Calculated properties

| Compound | Space group | Case | Method | Remark | Result | experiment |
|---|---|---|---|---|---|---|
| ordered In0.5Ga0.5AlO3 | R3, rhombohedral | -2.4% equibiaxial strain in (0001) | DFT-LDA | doubtful | hole eff. mass (directional harmonic avg.) 2.971 m_0 | - |
| KLaZr2O6 | P4/mmm, tetragonal | at 5 GPa | DFT (PBEsol) | doubtful | hole eff. mass (directional harmonic avg.) 1.601 m_0 | - |
| monoclinic NaOH | P2_1/m, monoclinic | - | DFT (PBE) | - | calculated smallest valence-to-conduction band gap at the same k-point 2.851 eV | - |
| rock-salt TiN | Fm-3m | - | CHGNet 0.3.0 (machine-learned potential) | - | volume 9.6 A^3/atom | volume 9.51 Å³/atom (diffraction) |
| ordered Hf0.125Ti0.875Si | Pm, monoclinic | -0.8% axial strain in the [100] direction | PET-MAD-S 1.6 (machine-learned potential) | - | volume 15.0 A^3/atom | - |
| fluorite TiO2 | Fm-3m, cubic | - | DFT (PBEsol) | doubtful | minimum optical phonon frequency ω_min at the Γ point (imaginary modes negative) 45.64 1/cm | - |
| CoPt2NiAl4 | I4mm, tetragonal | -1% equibiaxial strain in (001) | DFT (PBEsol) | - | perpendicular strain ε⊥ along the (001) normal 1.546 % | - |
| SnSeTe | P3m1, trigonal | - | PBE+D3(BJ) | - | unit-cell parameter a 4.116 Å; cell length c 5.548 Å; calculated density 6.635 g/cm^3; average nearest-neighbour interatomic distance 2.891 Å; min. Te–1NN distance 2.970 Å; maximum first-shell Te–neighbour separation r_max 3.232 Å | - |